Crystal; Space group; Functional; Remark; Result; experiment
tetragonal Ag1 Ga2 Na1 O4; I-4; HSE06; -; calculated min. direct gap 2.87 eV; -
cubic Co1 Sb1 Te1; P213; HSE06; -; "calculated min. direct gap 0.90 eV; calculated electronic band gap Eg with SOC included 0.81 eV"; -
monoclinic As2Se3; -; HSE06; -; calculated min. direct gap 2.32 eV; As2Se3 (phase not stated): smallest direct gap 2.2 eV (single crystal, optical absorption and photoconduction)
triclinic Bi1 O22 Sr4 V6 W1; P1; HSE06; -; calculated min. direct gap 0.75 eV; -
Ba3ZrO5; I4/mcm; HSE06; -; calculated min. direct gap 4.14 eV; -
monoclinic Ag1 In1 Mo2 O8; C2; HSE06; -; "calculated min. direct gap 2.13 eV; calculated electronic band gap Eg with SOC included 1.79 eV; crystal density 6.00 g/cc; E_hull (compound itself excluded from the hull) 83 meV per atom"; Ag1 In1 Mo2 O8 (phase not stated): optical gap 2.25 eV (powder, nanostructure, hydrothermal nanosheets, UV-vis diffuse reflectance)
tetragonal O2 Sr1; I4/mmm; HSE06; -; "calculated min. direct gap 4.59 eV; calculated electronic band gap Eg with SOC included 4.58 eV; crystal density 4.73 g/cc; E_hull (compound itself excluded from the hull) 27 meV per atom"; density 4.78 g/cm³ (tetragonal, 298 K)
monoclinic B2 Se7 Tl2; C2/c; HSE06; -; "calculated min. direct gap 2.21 eV; calculated electronic band gap Eg with SOC included 2.06 eV"; -
trigonal Li2 Mn1 N2; P-3m1; HSE06; -; calculated min. direct gap 2.08 eV; -
PtSeS; P3m1; HSE06; -; calculated min. direct gap 1.17 eV; -
triclinic Ag8 Al1 As7 Se16; P-1; r2SCANh; -; "calculated min. direct gap 1.11 eV; crystal density 6.22 g/cc; E_hull (compound itself excluded from the hull) 84 meV per atom"; -
Ga3O3(PO4); R3m; HSE06; -; "calculated min. direct gap 5.39 eV; calculated electronic band gap Eg with SOC included 5.39 eV; crystal density 4.79 g/cc; E_hull (compound itself excluded from the hull) 10 meV per atom"; density 4.843 g/cm³ (trigonal, calculated from X-ray cell)
Ag2CdGeTe2Se2; C2; HSE06; -; calculated min. direct gap 0.80 eV; -
orthorhombic Cr1 O7 Sb1 Tb2; Imma; r2SCAN+U; 4f levels left out; "calculated min. direct gap 2.62 eV; calculated electronic band gap Eg with SOC included 2.13 eV"; -
monoclinic Ba1 F8 Y2; C2/m; HSE06; -; calculated min. direct gap 9.62 eV; -
tetragonal Ba1 F1 Mg1 P1; P4/nmm; HSE06; -; calculated min. direct gap 2.46 eV; -
monoclinic NdNbO4; -; HSE06; 4f levels left out; calculated min. direct gap 5.41 eV; -
rhombohedral Cs4 F6 Mg1; R-3c; HSE06; -; calculated min. direct gap 7.22 eV; -
BaMnO4; Pnma; HSE06; -; calculated min. direct gap 1.82 eV; -
rhombohedral Bi3 Sb1 Te6; R3m; HSE06; -; "calculated min. direct gap 0.74 eV; calculated electronic band gap Eg with SOC included 0.06 eV"; -
cubic Mg1 Si23; Pm-3n; HSE06; -; calculated min. direct gap 0.14 eV; -
Co2GeO4; Fd-3m; HSE06; -; "calculated min. direct gap 3.45 eV; crystal density 5.86 g/cc; E_hull (compound itself excluded from the hull) -17 meV per atom"; band gap 3.16 eV (diffuse reflectance)
rhombohedral LiNbO3; R3c; HSE06; -; "calculated min. direct gap 5.18 eV; calculated electronic band gap Eg with SOC included 5.09 eV; crystal density 4.66 g/cc; E_hull (compound itself excluded from the hull) -27 meV per atom"; smallest direct gap 3.9 eV (single crystal, 298 K, direct transition), optical gap 3.8 eV (single crystal, onset of fundamental absorption, approximate), density 4644 kg/m³ (single crystal, 277 K)
hexagonal elpasolite Cs2NaAlF6; -; HSE06; -; calculated min. direct gap 9.23 eV; -
monoclinic As14 Cd1 Cs4; P21/c; HSE06; -; calculated min. direct gap 2.38 eV; -
orthorhombic ordered Mg0.4Cd0.6Se; Cmc21; HSE06; -; "calculated min. direct gap 2.41 eV; calculated electronic band gap Eg with SOC included 2.28 eV"; -
rhombohedral As1 Bi1; R3m; r2SCANh; -; "calculated min. direct gap 0.58 eV; crystal density 8.22 g/cc; E_hull (compound itself excluded from the hull) -16 meV per atom"; -
alpha-Zn3V2O8; -; HSE06; -; "calculated min. direct gap 4.60 eV; crystal density 4.86 g/cc; E_hull (compound itself excluded from the hull) 29 meV per atom"; band gap 2.96 eV (powder, UV-vis absorption edge with integrating sphere), density 5000 kg/m³
Sr3Ga2O6; I4/mmm; PBE0; -; "calculated min. direct gap 4.30 eV; calculated electronic band gap Eg with SOC included 3.58 eV; crystal density 5.54 g/cc; E_hull (compound itself excluded from the hull) 38 meV per atom"; -
rhombohedral As4 Cd1 In4 Se1; R3m; HSE06; -; calculated min. direct gap 0.44 eV; -
Ge3Te2Se; P-3m1; HSE06; -; "calculated min. direct gap 0.45 eV; calculated electronic band gap Eg with SOC included 0.30 eV"; -
BaGeTeO6; P-6c2; HSE06; -; "calculated min. direct gap 5.38 eV; calculated electronic band gap Eg with SOC included 5.05 eV; crystal density 5.48 g/cc; E_hull (compound itself excluded from the hull) -63 meV per atom"; -